{"compound": "AgH2N", "space_group": "I-4", "system": "at 2 GPa", "method": "r2SCAN", "volume [Å³ per atom]": 10.2}
{"compound": "Ruddlesden–Popper Sr3V2O7", "system": "+1% uniaxial strain along [001]", "method": "PBEsol", "volume [Å³ per atom]": 12.2}
{"compound": "TiTaSiGe", "space_group": "Pmmm", "method": "PBEsol", "volume [Å³ per atom]": 15.4}
{"compound": "γ-gallium selenide", "space_group": "R3m", "observed": "GaSe (P63/mmc): volume 24.13 Å³/atom (diffraction)", "method": "LDA", "volume [Å³ per atom]": 23.7}